First-principles data

Calculations on cubic strontium titanate (#221) (biaxially strained by +2.4% in the (001) plane) with DFT-PBE (remark: without LO-TO splitting) yield a highest-frequency Γ mode without LO–TO splitting of 507 cm^-1. Experimentally, unstrained SrTiO3 (cubic perovskite, Pm-3m) has a highest zone-centre phonon of 546 cm⁻¹ (earlier experimental reports).

With RPBE, we obtain for Cu3IrZr4 (#123) (remark: without LO-TO splitting) a highest-frequency Γ mode without LO–TO splitting of 207 cm^-1.

With SevenNet-l3i5 (machine-learned potential), we obtain for BInN2 (#160) (remark: without LO-TO splitting) a highest-frequency Γ mode without LO–TO splitting of 1144 cm^-1.

Calculations on SSeZn2 (#156) with DFT-PBEsol (remark: without LO-TO splitting) yield a highest-frequency Γ mode without LO–TO splitting of 331 cm^-1.

With PET-OMat-S (machine-learned potential), we obtain for CHfNZr (#6) (remark: without LO-TO splitting) a highest-frequency Γ mode without LO–TO splitting of 649 cm^-1.

Calculations on scandium aluminate (#161) (biaxially strained by +3% in the (0001) plane) with SevenNet-0 (machine-learned potential) (remark: without LO-TO splitting) yield a highest-frequency Γ mode without LO–TO splitting of 659 cm^-1.

Calculations on BiO2Rb (#15) with DFT (r2SCAN) (remark: without LO-TO splitting) yield a highest-frequency Γ mode without LO–TO splitting of 554 cm^-1.

With r2SCAN+D3(BJ)-ATM, we obtain for zinc-blende GaP (F-43m) (remark: without LO-TO splitting) a highest-frequency Γ mode without LO–TO splitting of 364 cm^-1. As measured, it has a highest zone-centre phonon of 364.2 cm⁻¹ (far-infrared ellipsometry).

With SevenNet-l3i5 (machine-learned potential), we obtain for Al2O6PbTi (#121) (remark: without LO-TO splitting) a highest-frequency Γ mode without LO–TO splitting of 758 cm^-1.

With PET-OMAD-S (machine-learned potential), we obtain for Hf2N4TiZr (#10) (remark: without LO-TO splitting) a highest-frequency Γ mode without LO–TO splitting of 595 cm^-1.

Calculations on CdMgS2 (#160) (biaxially strained by -1% in the (0001) plane) with RPBE (remark: without LO-TO splitting) yield a highest-frequency Γ mode without LO–TO splitting of 321 cm^-1.

Calculations on SeTeZn2 (#156) (+3% uniaxial deformation along [0001]) with PBE+D3(BJ) (remark: without LO-TO splitting) yield a highest-frequency Γ mode without LO–TO splitting of 202 cm^-1.

With AM05, we obtain for iron palladium (#221) (remark: not the ground state; without LO-TO splitting) a highest-frequency Γ mode without LO–TO splitting of 186 cm^-1.

With PBE+D3(BJ), we obtain for AuGeLi2 (#216) (with the lattice vectors of Li2AuSn) (remark: without LO-TO splitting) a highest-frequency Γ mode without LO–TO splitting of 326 cm^-1.

With PET-OMAD-S (machine-learned potential), we obtain for CuIn2LiSe4 (#82) (biaxially strained by -3.6% in the (001) plane) (remark: without LO-TO splitting) a highest-frequency Γ mode without LO–TO splitting of 398 cm^-1.

With DFT-PBE, we obtain for In4PAs3 (P3m1) (remark: without LO-TO splitting) a highest-frequency Γ mode without LO–TO splitting of 294 cm^-1.

With DFT (r2SCAN), we obtain for rock-salt potassium chloride (#225) (at 8 GPa) (remark: without LO-TO splitting) a highest-frequency Γ mode without LO–TO splitting of 233 cm^-1. As measured, KCl (Fm-3m) at ambient pressure has a highest zone-centre phonon of 145.4 cm⁻¹.

Calculations on MgSe2Zn (#156) (biaxially strained by -0.8% in the (0001) plane) with PBEsol+D3(BJ) (remark: without LO-TO splitting) yield a highest-frequency Γ mode without LO–TO splitting of 315 cm^-1.

Calculations on barium zirconium sulfide (#194) with DFT (LDA) (remark: without LO-TO splitting) yield a highest-frequency Γ mode without LO–TO splitting of 380 cm^-1.

Calculations on GeZrO3 (Amm2) with MACE-MPA-0 (machine-learned potential) (remark: without LO-TO splitting) yield a highest-frequency Γ mode without LO–TO splitting of 582 cm^-1.

With DFT-PBE, we obtain for wurtzite boron nitride (at 2 GPa) (remark: without LO-TO splitting) a highest-frequency Γ mode without LO–TO splitting of 1118 cm^-1. In the lab, BN (hexagonal, AA' stacking, P63/mmc) at ambient pressure shows a highest zone-centre phonon of 1366 cm⁻¹ (Raman spectroscopy).

Calculations on CdZnO2 (P-4m2) (-0.75% uniaxial strain along [100]) with DFT-PBEsol (remark: without LO-TO splitting) yield a highest-frequency Γ mode without LO–TO splitting of 499 cm^-1.

Calculations on chalcopyrite lithium aluminum telluride with PET-OMat-S+D3(BJ) (machine-learned potential) (remark: without LO-TO splitting) yield a highest-frequency Γ mode without LO–TO splitting of 357 cm^-1.

With optB88-vdW, we obtain for Ge3Si5 (Cmm2) (at 6 GPa) (remark: without LO-TO splitting) a highest-frequency Γ mode without LO–TO splitting of 513 cm^-1.

Calculations on Ga4PAs3 (Amm2) (+3% biaxial strain in the (001) plane, other dimensions held) with DFT-PBEsol (remark: without LO-TO splitting) yield a highest-frequency Γ mode without LO–TO splitting of 313 cm^-1.

With DFT (r2SCAN), we obtain for B2 RuZr (#221) (remark: without LO-TO splitting) a highest-frequency Γ mode without LO–TO splitting of 187 cm^-1.

Calculations on Pb2SSe (R-3m) (at 1.5 GPa) with PET-OMat-S (machine-learned potential) (remark: without LO-TO splitting) yield a highest-frequency Γ mode without LO–TO splitting of 190 cm^-1.

With DFT-PBE, we obtain for HfN2Zr (#123) (remark: without LO-TO splitting) a highest-frequency Γ mode without LO–TO splitting of 511 cm^-1.

With rigid-ion Morse (force field), we obtain for wurtzite magnesium oxide (biaxially strained by -2% in the (10-10) plane) (remark: without LO-TO splitting) a highest-frequency Γ mode without LO–TO splitting of 614 cm^-1. Experiment gives unstrained MgO (rocksalt, Fm-3m) a highest zone-centre phonon of 396 cm⁻¹ (single crystal, 300 K, infrared spectroscopic ellipsometry).

Calculations on zinc-blende CdS (F-43m) with DFT-PBEsol (remark: without LO-TO splitting) yield a highest-frequency Γ mode without LO–TO splitting of 235 cm^-1. In the lab, CdS (F-43m) shows a highest zone-centre phonon of 246 cm⁻¹ (film, 4.1 nm, 100 K, in situ resonant Raman).

Calculations on a sheet of ZrTe2 with DFT-PBE (remark: without LO-TO splitting) yield a highest-frequency Γ mode without LO–TO splitting of 208 cm^-1.

Calculations on 2H-silver (biaxially strained by -0.75% in the (0001) plane) with SCC-DFTB (tight binding) (remark: without LO-TO splitting) yield a highest-frequency Γ mode without LO–TO splitting of 108 cm^-1.